Simulation summary

crystal; symmetry; system; experiment; method; result
D023 zirconium trialuminide; -; -; volume = 17.34 Å³/atom (diffraction); BEEF-vdW; volume 17.4 Å³/atom
wurtzite ZnS; P63mc; -; C33 = 138 GPa (single crystal, ultrasonic), C44 = 28.6 GPa, C66 = 32.4 GPa; BEEF-vdW; "elastic constant C33 132 GPa; elastic constant C44 27.2 GPa; elastic constant C66 31.5 GPa"
B2 thallous chloride; -; -; shear modulus = 9.43 GPa (CsCl type, 298 K, Hill average from single-crystal constants, ultrasonic pulse), Young's modulus = 25 GPa, Poisson's ratio = 0.324 (CsCl type, 298 K, Hill average from single-crystal constants, ultrasonic pulse), C11 = 40.1 GPa (single crystal), C12 = 15.5 GPa (single crystal); vdW-DF-cx; "isotropic shear modulus 12.8 GPa; isotropic Young's modulus 33.4 GPa; isotropic Poisson's ratio 0.309; elastic constant C11 47.7 GPa; elastic constant C12 20.0 GPa; elastic constant C13 20.0 GPa"
inverse spinel NFO; Imma; -; -; GGA-PBEsol; volume 9.9 Å³/atom
zero-dimensional perovskite tetracesium lead hexabromide; -; -; -; r2SCAN+rVV10; highest phonon at Γ with LO-TO splitting 131 cm⁻¹
cubic spinel germanium(IV) nitride; -; -; Ge3N4 (phase not stated): formation enthalpy = -63 kJ/mol; vdW-DF-cx; formation energy -0.13 eV/atom
inverse spinel cobalt gallate; Imma; on the r2SCAN+U structure; CoGa2O4 (spinel, Fd-3m): optical gap = 3.55 eV (single crystal, pseudo-direct, optical absorption); r2SCAN+U with independent particles and HSE06's gap, where absorption reaches 1 per μm; computed optical gap 3.91 eV
CsCl-type caesium iodide; -; -; C44 = 8.25 GPa (single crystal, 4.2 K); PBE+D3; "elastic constant C33 24.0 GPa; elastic constant C44 6.8 GPa; elastic constant C66 6.8 GPa"
Ag2VI3O11; Pbca; on the r2SCAN+rVV10 structure; -; r2SCAN+rVV10 with independent particles and HSE06's gap, where absorption reaches 1 per μm; computed optical gap 2.29 eV
NbSe3 (niobium triselenide); P2_1/m; -; -; revTPSS; formation energy -0.74 eV/atom
HoRh2; Fd-3m; -; a = 7.426 Å (C15 Cu2Mg type); GGA-PBEsol; lattice constant a 7.412 Å
hexagonal MnPtGa; -; -; volume = 15.08 Å³/atom (diffraction); MACE-MPA-0 (a learned potential that was trained on PBE), at its own relaxed structure and not DFT's; volume 15.1 Å³/atom
benitoite (BaTiSi3O9); -; -; -; r²SCAN; formation energy -3.20 eV/atom
zinc blende boron nitride; -; -; C44 = 480 GPa; LDA; "elastic constant C33 824 GPa; elastic constant C44 476 GPa; elastic constant C66 476 GPa"
trigonal Se; P3221; -; a = 4.36, c = 4.95 Å (gray, 298 K); GGA-PBEsol; "lattice constant a 4.040 Å; lattice constant c 5.120 Å"
Cs2TeI6; Fm-3m; -; -; GGA-PBE; volume 49.0 Å³/atom